DFT results

Formula, Space group, System, Theory, Remark, Result, measured
Sr4RhAg, -, "(010) thin film, around 14 Å in thickness, indices relative to the ordered structure's axes, outermost Sr exchanged for La", BEEF-vdW, -, WF 3.04 eV, -
GaAl3N2As2, Pm, "neutral N-site vacancy (next to 4 Al), 32-atom supercell, elemental reference states", HSE06 hybrid DFT, doubtful: it includes the strain energy of another functional's geometry, defect formation energy 3.83 eV, -
FeNiAs, P-62m, "Pt-for-Ni substitution, 1 out of 9", HSEsol, not the ground state, electronic density of states near the Fermi level (within about 0.4 eV) 0.257 states/eV per atom; spin polarisation in the vicinity of the Fermi level 23.34 %; total spin moment ms of the cell 26.96 μB; largest local spin magnetic moment μ_spin 3.131 μB, -
Np2Ni2In, P4/mbm, "Sn-for-In substitution, 1 out of 6", DFT (PBEsol), not the ground state, electronic density of states near the Fermi level (within about 0.4 eV) 2.707 states/eV per atom; spin polarisation in the vicinity of the Fermi level 73.94 %; total spin moment ms of the cell 42.56 μB; largest local spin magnetic moment μ_spin 3.158 μB, -
CaLaNi4Ge2, P-6m2, "(11-20) slab, 6.1-Å-thick slab", r²SCAN+rVV10, -, WF 3.59 eV, -
In2AlP3, P21, -, HSE06 hybrid DFT, -, computed width of the largest electronic gap close to EF 2.147 eV; computed highest occupied to lowest unoccupied eigenvalue gap 2.147 eV, -
lead hafnate, P-1, "F-for-O substitution (next to 3 Hf), 1 out of 18", DFT (PBEsol), doubtful: it relaxed to a cell whose proportions differ from the given one's by over 8%, computed width of the largest electronic gap close to EF 2.149 eV; computed highest occupied to lowest unoccupied eigenvalue gap 0.000 eV, "undoped PbHfO3 (perovskite, Pbam): band gap 3.4 eV (optical measurement)"
AgTeSe4, P2/c, "(110) surface, 11.9 Å film", DFT (PBEsol), -, WF 4.89 eV, -
Ta4Rh5, I4/mmm, "(100) slab, 12.6-Å-thick slab", DFT (PBEsol), -, surface energy γ 2.96 J/m², -
Ca2Pt3Zn, R-3m, "neutral H at an interstitial site, 24-atom supercell, elemental reference states", r²SCAN+SOC, -, defect formation energy 0.13 eV, -
eta-Fe5Si3, -, "Pd-for-Si substitution, 16.7% Pd doping", HSE06 hybrid DFT, -, electronic density of states near the Fermi level (within about 0.4 eV) 0.302 states/eV per atom; spin polarisation in the vicinity of the Fermi level -39.94 %; total spin moment ms of the cell 25.2 μB; largest local spin magnetic moment μ_spin 3.043 μB, -
EuPd3, -, "(111) thin film, ~7 Å thick, outermost Eu replaced by Y", HSE03, -, computed band gap 0.00 eV, -
Ag4CuZn5, P4/mmm, "(110) surface, 8.4 Å film", HSE06 hybrid DFT, -, WF 4.39 eV, -
UWO4F4, -, 2D form, HSE06 hybrid DFT, -, ionization potential (IP) 9.18 eV, -
Pd7Au, Fm-3m, "Cu-for-Pd substitution (next to 2 Au and 10 Pd), 1 out of 28", DFT (PBEsol), -, a-axis lattice constant 7.791 angstrom; mean dopant–neighbour distance over the 12 closest atoms 2.725 angstrom; ΔV/V (per-atom volumes) -0.581 %, -
As5P, Aem2, "Te substituting for P, 1 in 6", rev-vdW-DF2, -, a-axis lattice constant 13.00 angstrom; b 3.733 angstrom; c lattice constant 11.06 angstrom; mean dopant–neighbour distance over the 3 closest atoms 2.743 angstrom; ΔV/V (per-atom volumes) 0.739 %, -